When the perovskite YCrO₃ (001) surface (t_film = 10.4 Å) is calculated with DFT (PBEsol) (remark: not the ground state), the ionization potential is 3.8 eV.
When a (101)-oriented film of ZrO₂ (thickness t ≈ 15 Å) is calculated with r2SCAN+D3(BJ), the ionization potential is 7.1 eV.
We ran DFT (PBEsol) on the tetragonal ordered Sc₀.₅In₀.₅N (001) surface [I4₁/amd] (t_film = 9.1 Å) and found that its ionization potential is 3.9 eV.
When the tetragonal ZrGeO₄ (001) surface [I4₁/a] (t_film = 8.0 Å) is calculated with PBE0@PBE, the ionization potential is 9.2 eV.
We ran RPBE on a sheet of WSSe [R3m] (2 layers) (remark: doubtful) and found that its ionization potential is 4.2 eV.
We ran DFT (PBEsol) on the (010) surface of Te2GeO6 [P21/c] (6.9 Å film) and found that its ionization potential is 6.7 eV.
We ran optB88-vdW on a sheet of GeBiSbTe4 [R3m] (1 layer) (remark: doubtful) and found that its ionization potential is 4.9 eV.
When the monoclinic ordered Sn₀.₂₅Ge₀.₇₅ (001) surface [C2/m] (14.3 Å film with H-terminated surfaces) is calculated with DFT (PBEsol), the ionization potential is 4.4 eV.
We ran HSE06@PBE on the AlN (10-10) surface (t_film = 5.4 Å) and found that its ionization potential is 6.5 eV. Experiment gives AlN (P63mc) an ionisation energy of 9.5 eV (air-exposed epitaxial film, unchanged after sputter and anneal, synchrotron ARUPS).
We ran BLYP on a (11-20)-oriented film of ordered Cd₀.₅Hg₀.₅Te (parent-cubic {110} orientation, thickness of about 9 Å, with replacement of the outermost tellurium by sulfur) and found that its ionization potential is 5.1 eV.
When the monoclinic YTaO₄ (100) surface [P2₁] (t_film = 10.2 Å) is calculated with HSE06@PBE, the ionization potential is 8.0 eV.
When a free-standing 2D crystal of Janus SnSSe (3 monolayers) is calculated with PBE+D3(BJ) (remark: doubtful), the ionization potential is 6.3 eV.
When the (10-10) surface of wurtzite ZnO [P63mc] (11.2 Å film) is calculated with r2SCAN meta-GGA, the ionization potential is 6.0 eV. In the lab, the (10-10) surface of ZnO (P63mc) shows an ionisation energy of 7.82 eV ((10-10) face).
When the (010) surface of GeSiO4 [Cmmm] (12.3 Å film) is calculated with DFT (PBEsol), the ionization potential is 7.8 eV.
We ran HSE06 hybrid DFT on a (001)-oriented film of AgCl (approx. thickness 11 Å, Na instead of the outermost Ag) and found that its ionization potential is 5.6 eV.
When the wurtzite BeO (10-10) surface (t_film = 7.0 Å) is calculated with DFT-LDA, the ionization potential is 7.4 eV.
We ran HSEsol on an iodine-on-selenium substitution (site 1 of 3) in a sheet of As₂Se₃ (doped with 16.7% iodine) (remark: doubtful) and found that its ionization potential is 4.5 eV.
We ran rSCAN on the Si (111) surface (15.7 Å film with H-terminated surfaces) and found that its ionization potential is 4.9 eV.
We ran rVV10 on a sheet of SnGeS2 [Pmc21] (3 layers) (remark: doubtful) and found that its ionization potential is 4.1 eV.
When the tetragonal ordered Mg₀.₅Zn₀.₅O (110) surface [P4/mmm] (t_film = 17.0 Å) is calculated with r2SCAN meta-GGA, the ionization potential is 4.6 eV.
We ran DFT (PBEsol) on the (11-20) surface of Sn2SbBr [P-6m2] (4.3 Å film) and found that its ionization potential is 4.5 eV.
When the monoclinic InAlO₃ (010) surface [Cc] (t_film = 12.3 Å) is calculated with DFT (PBEsol), the ionization potential is 6.5 eV.
We ran PBE0@PBE on a free-standing 2D crystal of r-BN (1 monolayer) and found that its ionization potential is 7.0 eV.
We ran DFT-LDA on the (11-20) surface of Sc2Ni2SnTe [R3m] (8.6 Å film) and found that its ionization potential is 4.0 eV.